| Compound | Symmetry | Theory | Volume per atom [Å3/atom] | expt. |
|---|---|---|---|---|
| Ag15P4S16Cl3 | #220 | DFT-r2SCAN | 21.8 | volume 21.49 Å³/atom (diffraction) |